Computed values

In2 Sb1 Se2 (C2/m) by r²SCAN+rVV10 -> shear modulus 19 GPa, Young's modulus 48 GPa
Ba2 Cl2 H5 K1 Li2 (I4/mmm) by r²SCAN -> shear modulus 20 GPa, Young's modulus 49 GPa
Ba1 Cu3 (R3m) by r²SCAN -> shear modulus 11 GPa, Young's modulus 29 GPa
Al1 C1 N1 Si1 (Pca2$_{1}$) by r²SCAN -> shear modulus 163 GPa, Young's modulus 391 GPa
Ag1 Ge1 In1 S4 (I$\bar{4}$) by r²SCAN -> shear modulus 14 GPa, Young's modulus 37 GPa
Y$_{2}$Os$_{2}$O$_{7}$ pyrochlore by r²SCAN -> shear modulus 92 GPa, Young's modulus 242 GPa
Ni2AlSi2 (P-3m1) by r²SCAN -> shear modulus 64 GPa, Young's modulus 170 GPa
C54 TiSi$_{2}$ (Fddd) by GGA-PBEsol -> shear modulus 121 GPa, Young's modulus 288 GPa; vs measured: shear modulus 116.9 GPa (single crystal, Hill average of Nakamura's measured elastic constants), Young's modulus 278.1 GPa (single crystal, Hill average of Nakamura's measured elastic constants)